Computed values

formula	symmetry	case	theory	result	measured
FeCoGe4	Cmmm, no. 65	-	DFT (r2SCAN)	volume 16.6 Å³ per atom	-
Zn2VO4	Imma	(121) surface	DFT (r2SCAN)	surface energy 1.09 J/m²	-
Ba3CaSn2O6	P-3m1, no. 164	-	DFT (r2SCAN)	formation energy -2.54 eV per atom	-
Sc2FeAl4Si2	I4/mmm	-	DFT (r2SCAN)	magnetic moment 0.00 μB per atom	-
L21 Ru2VSi	-	-	DFT (r2SCAN)	bulk modulus 274 GPa	-
defect chalcopyrite HgGa2S4	I-4	-	r2SCAN+rVV10	calculated band gap 2.07 eV	band gap = 2.84 eV (defect chalcopyrite, 298 K)
CaPtGe	Pnma	(101) surface	DFT (PBEsol)	surface energy 0.83 J/m²	-
Y4Ag3In	R-3m, no. 166	-	DFT (r2SCAN)	bulk modulus 69 GPa	-
BaY2ZnO5	Pnma, no. 62	-	r2SCAN+rVV10	shear modulus 70 GPa; Young's modulus 181 GPa	-
CaNbPd6	P4/mmm	(113) surface	DFT (r2SCAN)	work function 4.09 eV	-
SrMg2P2	P-3m1	-	r2SCANh	formation energy -1.17 eV per atom	-
Sc5SbTe4	I4/m, no. 87	-	r2SCAN+rVV10	surface energy of the lowest termination of the easiest face 0.50 J/m²; work function of the lowest termination of the easiest face 3.68 eV	-
Cd2Zn2TeSe3	C2, no. 5	-	r2SCAN+rVV10	calculated least direct gap 1.27 eV	-
Ni3Zn	Pm-3m, no. 221	neutral vacancy on the zinc sublattice, Zn-rich chemical potentials	DFT (r2SCAN)	formation energy 2.38 eV	-
Sc5Se3	Pnma	(011) surface	DFT (r2SCAN)	surface energy 0.68 J/m²	-
BeGeN2	Pna2_1, no. 33	-	G0W0 from r2SCAN	calculated band gap by G0W0 5.49 eV	BeGeN2 (Pmc21): band gap = 4.9 eV (powder, diffuse reflectance)
Sr2Rh2Cu	Immm, no. 71	-	DFT (r2SCAN)	density 6.66 g/cm³; energy above competing phases 20 meV/atom; cohesive energy 3.89 eV/atom; states at Fermi level 0.43 per eV per atom	-
Lu8Y7BiO24	P-3m1	(20-21) surface	DFT (r2SCAN)	surface energy 1.40 J/m²	-
ZrTaC2	I41/amd	(100) surface	r2SCAN+rVV10	work function 3.32 eV	-
Zr4BN2	Cmcm, no. 63	-	r2SCAN+rVV10	magnetic moment 0.00 μB per atom	-
ScV3O9 (1 0 0) surface	C2/c, no. 15	slab: large	the study of adsorption in HSE06+D4 (starting from r2SCAN's structures)	adsorption energy of OH by HSE06+D4 1.48 eV	-
La4Ga2Sn5	P2/m, no. 10	-	DFT (r2SCAN)	elongation of the equilibrium shape 1.09; flatness of the equilibrium shape 1.081; share of the equilibrium shape on its main form of face 24 %; mean surface energy of the equilibrium shape 0.78 J/m²; formation energy of a 5 nm particle -0.635 eV per atom; sphericity of the equilibrium shape 0.94	-
La2ZnO4	Cmce, no. 64	-	r2SCAN+rVV10	magnetic moment 0.00 μB per atom	-
MnAl3	I4/mmm, no. 139	-	DFT (r2SCAN)	density 3.90 g/cm³; energy above competing phases 6 meV/atom; states at Fermi level 0.41 per eV per atom	MnAl3 (phase not stated): density = 3.896 g/cm³ (X-ray)
Ta4BS5	C2/m, no. 12	-	DFT (r2SCAN)	magnetic moment 0.00 μB per atom	-
TeSeO4	Ima2, no. 46	-	hybrid DFT (HSE06)	volume 16.2 Å³ per atom	TeSeO4 (P1): volume = 15.14 Å³/atom (diffraction)
CaYPt4Si4 (1 0 3) surface	P4mm, no. 99	-	DFT (r2SCAN)	surface energy 1.29 J/m²	-
Ti2Cr2C3	R-3m, no. 166	-	DFT (PBEsol)	shear modulus 122 GPa; Young's modulus 310 GPa	-
Cs6MgTe4	P6_3mc, no. 186	-	DFT (r2SCAN)	electronic permittivity by r2SCAN 3.83	-
Mg4Mo2O9	P-3c1, no. 165	treated as non-magnetic	hybrid DFT (HSE06)	volume 10.4 Å³ per atom	-
Zn2SnO4	Pnma, no. 62	-	DFT (r2SCAN)	bulk modulus 41 GPa	Zn2SnO4 (inverse cubic spinel, Fd-3m): bulk modulus = 150 GPa (300 K, high-pressure synchrotron powder XRD)
MgIn2S4	Fd-3m, no. 227	-	r2SCAN+rVV10	density 4.08 g/cm³; energy above competing phases -10 meV/atom; cohesive energy 3.82 eV/atom	density = 4.132 g/cm³ (spinel, X-ray density)